| Compound | Space group | Case | Method | Remark | Result | measured |
|---|---|---|---|---|---|---|
| monoclinic ZrPt2NiSi4 | Pm | - | PBEsol | - | formation energy -0.55 eV/atom | - |
| Mg2Hg2Se3Te | Cm | - | PBE | - | mean distance from the Hg site to its 4 nearest neighbours 2.752 Å | - |
| InAlN2 | P3m1 | - | r2SCAN | - | volume 12.9 Å³/atom | - |
| PdSi | I4/mcm | - | PBEsol | - | formation energy -0.41 eV/atom | PdSi (Pnma): formation enthalpy = -57.8 kJ/mol |
| cubic Al4SbAs3 | P-43m | (001) in-plane biaxial strain of +0.75% | HSE06@PBE | - | calculated smallest direct gap 1.289 eV | - |
| hexagonal Sr2Br3I | P-6m2 | - | LDA | - | volume 45.4 Å³/atom | - |
| rhombohedral Ag3Zn | R-3m | - | PBEsol | without LO-TO splitting | highest zone-center phonon 210 cm-1 | - |
| trigonal HfMoN2 | P-3m1 | - | PBE | without LO-TO splitting | highest zone-center phonon 544 cm-1 | - |
| rhombohedral Ga2PF | R3m | - | LDA (VWN) | - | calculated smallest direct gap 0.794 eV | - |
| tetragonal Ta2B (ditantalum boride) | I4/mcm | in the Mo2B lattice | r2SCAN | - | density of states within about 0.2 eV of the Fermi level 0.402 states/eV per atom | - |
| Ta3NbSe10 | P4mm | - | PBE | - | density of states within about 0.4 eV of the Fermi level 0.521 states/eV per atom | - |
| NiAs-type SnCu | P63/mmc | at 6 GPa | SevenNet-0 (machine-learned potential) | - | volume 18.1 Å³/atom | SnCu (P63/mmc) at ambient pressure: volume = 19.33 Å³/atom (diffraction) |